Computed values

Formula; Space group; Case; expt.; Functional; Remark; Result
W2Nb3; Fmmm; +2% biaxial strain in the (001) plane; -; DFT-PBE; -; density of electronic states g(E) within roughly 0.2 eV on either side of the Fermi level 0.769 states/eV per atom
Pt3CoGe2Si2; Pm; -; -; DFT-PBE; -; density of electronic states g(E) within roughly 0.2 eV on either side of the Fermi level 0.291 states/eV per atom
GeNi₃Pd₃Si₂; P6̄; +1.5% equibiaxial strain in (0001); -; DFT-PBEsol; -; density of electronic states g(E) within roughly 0.2 eV on either side of the Fermi level 0.265 states/eV per atom
BN₂Sc; P4/mmm; -; -; PW91; -; "density of electronic states g(E) within roughly 0.2 eV on either side of the Fermi level 0.162 states/eV per atom; mean carrier speed at the Fermi energy 4.671 10⁵ m/s"
CoCuNi intermetallic; P3m1; at the lattice parameters of CoPdNi; -; optB88-vdW; -; "density of electronic states g(E) within roughly 0.2 eV on either side of the Fermi level 1.222 states/eV per atom; mean carrier speed at the Fermi energy 2.664 10⁵ m/s; spin polarization around the Fermi energy -71.65 %; maximum spin magnetic moment on a single atom 1.669 μB"
GeSi₂Ti₂Zr; Cmmm; at p = 5 GPa; -; DFT-PBE; -; density of electronic states g(E) within roughly 0.2 eV on either side of the Fermi level 0.541 states/eV per atom
CoAl; R-3m; -; -; DFT-PBEsol; -; "density of electronic states g(E) within roughly 0.2 eV on either side of the Fermi level 0.902 states/eV per atom; mean carrier speed at the Fermi energy 3.323 10⁵ m/s; spin polarization around the Fermi energy -43.16 %; maximum spin magnetic moment on a single atom 0.785 μB"
Sr₂NbTiO₆ (strontium niobium titanium oxide); P4/mmm; at p = 16 GPa; -; DFT-PBEsol; -; density of electronic states g(E) within roughly 0.2 eV on either side of the Fermi level 0.172 states/eV per atom
MgCu₃S₄ (magnesium copper sulfide); P4mm; at p = 4 GPa; -; PBE+D3(BJ); -; density of electronic states g(E) within roughly 0.2 eV on either side of the Fermi level 0.339 states/eV per atom
Cu₂FeGeS₄; I4̄2m; +1.6% axial strain in the [001] direction; unstrained Cu2FeGeS4 (I-42m): ordered moment 3.5 μB (for Fe, 4.2 K, powder neutron diffraction); DFT-PBEsol; not the ground state; "density of electronic states g(E) within roughly 0.2 eV on either side of the Fermi level 0.322 states/eV per atom; spin polarization around the Fermi energy -64.37 %; maximum spin magnetic moment on a single atom 3.103 μB"
TiPd₂Hg intermetallic; Fm3̄m; -; -; DFT-PBE; -; "density of electronic states g(E) within roughly 0.2 eV on either side of the Fermi level 0.857 states/eV per atom; mean carrier speed at the Fermi energy 3.538 10⁵ m/s"
AgAuO (silver gold oxide); P4/mmm; -; -; DFT-PBEsol; -; "density of electronic states g(E) within roughly 0.2 eV on either side of the Fermi level 0.237 states/eV per atom; mean carrier speed at the Fermi energy 7.522 10⁵ m/s; C11 144.4 GPa; C12 148.7 GPa; C13 66.91 GPa; C33 243.3 GPa"
CSi₃; R3m; -; -; PBE+D3(BJ); -; "density of electronic states g(E) within roughly 0.2 eV on either side of the Fermi level 0.185 states/eV per atom; mean carrier speed at the Fermi energy 6.412 10⁵ m/s"
Sr2NbSnO6; I4/m; -; -; DFT (r2SCAN); -; density of electronic states g(E) within roughly 0.2 eV on either side of the Fermi level 0.171 states/eV per atom
MoO₂S₂W; P6̄m2; +1% equibiaxial strain in (0001); -; PBE+D3(BJ); -; "density of electronic states g(E) within roughly 0.2 eV on either side of the Fermi level 0.126 states/eV per atom; strain energy 3.199 meV per atom; half-trace of the in-plane stress tensor (compression negative) 3.855 GPa"
ScZrPt₄ intermetallic; F4̄3m; -; -; rSCAN; -; density of electronic states g(E) within roughly 0.2 eV on either side of the Fermi level 0.665 states/eV per atom
Ba₂BiTaO₆ (barium bismuth tantalum oxide); P4/mmm; -; -; revPBE; -; density of electronic states g(E) within roughly 0.2 eV on either side of the Fermi level 0.097 states/eV per atom
Pt₂PdNiSi₄ (platinum palladium nickel silicide); Pm; at p = 16 GPa; -; DFT (r2SCAN); -; density of electronic states g(E) within roughly 0.2 eV on either side of the Fermi level 0.236 states/eV per atom
FeCoB (iron cobalt boride); Fmmm; +1.6% equibiaxial strain in (100); -; DFT-PBEsol; -; "density of electronic states g(E) within roughly 0.2 eV on either side of the Fermi level 0.796 states/eV per atom; spin polarization around the Fermi energy -13.20 %; maximum spin magnetic moment on a single atom 1.811 μB; half-trace of the in-plane stress tensor (compression negative) 7.880 GPa"
Ge; -; sheet; -; DFT-PBE; -; density of electronic states g(E) within roughly 0.2 eV on either side of the Fermi level 0.188 states/eV per atom
WNbS3Te; P3m1; +0.8% biaxial strain in the (0001) plane; -; PBE+D3(BJ); -; "density of electronic states g(E) within roughly 0.2 eV on either side of the Fermi level 0.848 states/eV per atom; strain energy 1.825 meV per atom; half-trace of the in-plane stress tensor (compression negative) 0.295 GPa"
Heusler CuRh₂Sn; Fm3̄m; +3.6% (001) biaxial strain, out-of-plane dimension fixed; -; DFT-PBEsol; -; "density of electronic states g(E) within roughly 0.2 eV on either side of the Fermi level 0.415 states/eV per atom; mean carrier speed at the Fermi energy 4.924 10⁵ m/s; strain energy 44.70 meV per atom; half-trace of the in-plane stress tensor (compression negative) 12.74 GPa"
CuO (copper oxide); P4₂/mmc; -; -; DFT (r2SCAN); -; "density of electronic states g(E) within roughly 0.2 eV on either side of the Fermi level 0.550 states/eV per atom; mean carrier speed at the Fermi energy 2.981 10⁵ m/s"
TiW intermetallic; Cmmm; +0.8% equibiaxial strain in (010); -; WC; -; "density of electronic states g(E) within roughly 0.2 eV on either side of the Fermi level 1.430 states/eV per atom; mean carrier speed at the Fermi energy 3.915 10⁵ m/s"